First-principles data

Sc4RhPd3 (P4/mmm, tetragonal) by PET-MAD-S 1.6 (machine-learned potential) (remark: without LO-TO splitting) → top optical phonon 269 cm-1
Ca3Pd2 (P4/mbm, tetragonal), neutral vacant Ca site (4-fold site), 30-atom cell, Pd-rich by MS0 (remark: doubtful: it includes the strain energy of another functional's geometry) → defect formation energy 0.42 eV
Mg6Cd2Zn4Te9S3 (Pm) by MACE-MPA-0 (machine-learned potential) → volume 30.6 Å³/atom
Al3B5P5As3 (P3m1, trigonal) by DFT (PBEsol) → density of states within about 0.4 eV of the Fermi level 0.123 states/eV per atom
Zr3MoSi2 (Pmc2_1, orthorhombic), neutral vacant Zr site (site 3 of 3), 24-atom cell, from the pure elements by HSE06 hybrid DFT (remark: doubtful: it includes the strain energy of another functional's geometry) → defect formation energy 3.85 eV
HfTi3Ta4Cr4 (P2/m) by r2SCAN+rVV10 (remark: doubtful: it includes the strain energy of another functional's geometry) → energy of mixing from TiTaCr and HfTaCr in the Imma structure 5.637 meV/atom
Zr2NiGeSi (C2/m, monoclinic) by PET-OMat-S (machine-learned potential) → energy of formation -0.87 eV/atom
Cs5AuAsP (R3m) by r2SCAN meta-GGA → hole mass (harmonic mean over directions) 0.767 m_e, shear modulus (Hill average) 6.29 GPa, Young's modulus (Hill average) 16.89 GPa, energy of mixing from Cs5AuAs2 and Cs5AuP2 in the R-3m structure -0.599 meV/atom, Poisson's ratio (Hill average) 0.343, longitudinal speed of sound in a polycrystal 2.270 km/s
Mg8PSe7 (Immm, orthorhombic), close pair by revPBE0 → computed widest gap near the Fermi level 3.182 eV, computed gap between filled and empty levels 3.182 eV
ZnGaAlSe3Te (P1, triclinic), neutral Zn-on-Ga antisite, 35-atom cell, from the pure elements by MACE-MPA-0 (machine-learned potential) → defect formation energy 0.30 eV
Nb2Mo3 (R-3m, rhombohedral) by DFT-LDA → density of states within about 0.2 eV of the Fermi level 0.587 states/eV per atom
(0 0 1)-oriented Pd4Te surface (P-42_1c, tetragonal), 5.7 Å film by DFT (PBEsol) → work function 4.77 eV
Sc2Pd3Au4 (C2/m, monoclinic) by r2SCAN meta-GGA → lattice constant a 9.275 Å, lattice constant b 4.084 Å, lattice constant c 8.580 Å, density 13.04 g/cm³, mean distance to the nearest neighbour 2.825 Å, β of the conventional cell 110.2 °
ScRhCoIn (F-43m, cubic), substitutional Ga on the In site, 1 in 8 by DFT (PBEsol) → density of states within about 0.4 eV of the Fermi level 0.450 states/eV per atom
(10-10)-oriented Ca2Au3Zn6 surface (P-62m, hexagonal), 19.8 Å film by vdW-DF3-opt1 (remark: doubtful: it includes the strain energy of another functional's geometry) → surface energy 1.08 J/m2
RuNi3Si8 (Fmmm, orthorhombic), neutral vacant Ni site (site 2 of 2), 24-atom cell by DFT (PBEsol) → density of states within about 0.4 eV of the Fermi level 0.271 states/eV per atom
Ge6SSeTe4 (P1, triclinic) by DFT (PBEsol) → lattice constant a 4.063 Å, lattice constant b 7.020 Å, lattice constant c 11.07 Å
(11-20)-oriented Cs3GaF6 surface (R-3, rhombohedral), 13.4 Å film by r2SCAN+SOC (remark: doubtful: it includes the strain energy of another functional's geometry) → surface energy 0.26 J/m2
Ba2RuO2Se2 (C2/m, monoclinic) by DFT (PBEsol) → energy of formation -1.69 eV/atom
Mg5Ag6Al (C2/m, monoclinic), substitutional Mn on the Mg site (site 3 of 3), 1 in 10 by HSE06 hybrid DFT → density of states within about 0.4 eV of the Fermi level 0.240 states/eV per atom, spin polarisation near the Fermi level -4.37 %, net spin moment of the cell 4.707 μB, largest spin moment on one atom 4.622 μB
Fe2CoNi3 (P-3m1) by MACE-MPA-0 (machine-learned potential) → energy of formation 0.02 eV/atom
PdCu5Zn6 (Cmmm) by r2SCAN meta-GGA → lattice constant a 3.838 Å, lattice constant b 11.55 Å, lattice constant c 6.899 Å, density 8.864 g/cm³, mean distance to the nearest neighbour 2.555 Å, shortest distance between two atoms 2.548 Å
lanthanum dititanate (La2Ti2O7) (C2/m, monoclinic), (1 1 0) face, 17.3 Å film by r2SCAN meta-GGA → electron affinity 2.06 eV
ordered Sc2LiAl1.5Ga0.5 (Amm2, orthorhombic) by r2SCAN+rVV10 → volume 19.9 Å³/atom
L12 Fe3Ge by DFT-LDA → density of states within about 0.4 eV of the Fermi level 1.109 states/eV per atom, spin polarisation near the Fermi level -49.05 %, largest spin moment on one atom 1.927 μB; vs lab value: ordered moment 2.2 μB (for Fe, by magnetisation measurements)
(10-10)-oriented GdAgSi surface (P-62m, hexagonal), 18.1 Å film by r2SCAN meta-GGA → net moment 2.35 μB/atom
(0 0 1)-oriented scheelite-type LiBiF4 surface, 5.6 Å film by HSE06 hybrid DFT → electron affinity 2.74 eV
Bi3Te2S (P-3m1, trigonal), substitutional Li on the Bi site (next to 6 Te), 1 in 18 by rVV10 (remark: doubtful) → substitution energy -0.68 eV
(1 1 0)-oriented Sc5Co4Ga surface (P4/mmm, tetragonal), 8.8 Å film by HSE06 hybrid DFT → net moment 0.21 μB/atom
Y2Co2Zn (P4/mbm, tetragonal) by vdW-DF-C09 → density of states within about 0.4 eV of the Fermi level 0.938 states/eV per atom
Co5Pt7 (Cm), Ir substituting for Co (site 4 of 5), 1 in 15 by DFT (PBEsol) → density of states within about 0.4 eV of the Fermi level 1.143 states/eV per atom, spin polarisation near the Fermi level -34.19 %, net spin moment of the cell 31.39 μB, largest spin moment on one atom 1.918 μB
Sc5Si2Bi (Fmmm, orthorhombic) by DFT (PBEsol) → density of states within about 0.4 eV of the Fermi level 1.200 states/eV per atom